Calculated properties

Compound	Symmetry	Functional	Result	experimental value
Ga1 In1 S3	Cc, No. 9	HSE06	calculated smallest direct gap 2.38 eV	Ga1 In1 S3 (P61): band gap = 2.73 eV (imaging spectroscopic ellipsometry)
Mn3 O4 Sr1	I-42m, No. 121	r2SCAN+U	calculated smallest direct gap 1.34 eV	-
Ba1 Cr1 Mn1 O6	P2$_{1}$/c, No. 14	r2SCAN+U	calculated smallest direct gap 1.73 eV	-
Li2MgCdHfO5	Cm	HSE06	calculated smallest direct gap 4.46 eV; bandgap calculated with spin–orbit coupling (SOC) 4.43 eV	-
ZnTe (zinc telluride)	R-3, No. 148	HSE06	calculated smallest direct gap 2.64 eV; bandgap calculated with spin–orbit coupling (SOC) 2.50 eV	ZnTe (F-43m): band gap = 2.26 eV (298 K)
C1 F5 Mn1 O3 Sr2	P2$_{1}$/c, No. 14	r2SCAN+U	calculated smallest direct gap 1.67 eV	-
diamond cubic silicon	Fd-3m, No. 227	HSE06	calculated smallest direct gap 3.31 eV; ρ 2.32 g/cc; E$_{hull}$ (compound itself excluded from the hull) 0 meV per atom	smallest direct gap = 3.4 eV (298 K, at Γ), density = 2.35 g/cm³ (298 K)
Mo2 O5 Zr1	P1, No. 1	r²SCAN	calculated smallest direct gap 0.31 eV	-
I6 N4 O5 Y4 Zr4	I-4m2, No. 119	HSE06	calculated smallest direct gap 2.30 eV; bandgap calculated with spin–orbit coupling (SOC) 2.07 eV	-
Ag2 F6 Li1	P321, No. 150	HSE06	calculated smallest direct gap 1.38 eV	-
As1 Ca1 Cu1	P4/nmm, No. 129	HSE06	calculated smallest direct gap 0.38 eV	-
ordered Hg$_{0.5}$Cd$_{0.5}$Se	I-42d, No. 122	HSE06+D3	calculated smallest direct gap 0.72 eV; bandgap calculated with spin–orbit coupling (SOC) 0.59 eV; ρ 7.00 g/cc; E$_{hull}$ (compound itself excluded from the hull) 4 meV per atom	-
Se5 Sn1 W1	Pca2$_{1}$, No. 29	r2SCAN+rVV10	calculated smallest direct gap 1.15 eV	-
N3 Ta1 Ti1	R3c, No. 161	r2SCANh	calculated smallest direct gap 2.16 eV; bandgap calculated with spin–orbit coupling (SOC) 2.07 eV; ρ 8.23 g/cc; E$_{hull}$ (compound itself excluded from the hull) 127 meV per atom	-
Ba2Sb2O7	Imma	HSE06	calculated smallest direct gap 3.21 eV; bandgap calculated with spin–orbit coupling (SOC) 2.86 eV	-
Al1 S3 Sr2	P2/c, No. 13	r²SCAN	calculated smallest direct gap 0.90 eV	-
Mg2P2O6·10H2O	Cm	HSE06	calculated smallest direct gap 6.15 eV	-
Mo1 N3 Sc2	C222, No. 21	HSE06	calculated smallest direct gap 1.58 eV	-
C1 Mg1 N4 Sr1 Zr3	R3m, No. 160	HSE06	calculated smallest direct gap 0.99 eV	-
Nb2 O7 Zr1	Cm, No. 8	r2SCAN+rVV10	calculated smallest direct gap 3.12 eV	-
K4BeP2	Fdd2	HSE06	calculated smallest direct gap 1.87 eV	-
Ge2 Se7 W1	P2, No. 3	r2SCAN+rVV10	calculated smallest direct gap 1.05 eV	-
Al1 Cu5 La12 S25 Si3 Te3	P1, No. 1	HSE06	calculated smallest direct gap 2.36 eV; bandgap calculated with spin–orbit coupling (SOC) 2.13 eV	-
La1 N5 Zr3	R3, No. 146	r²SCAN	calculated smallest direct gap 1.51 eV	-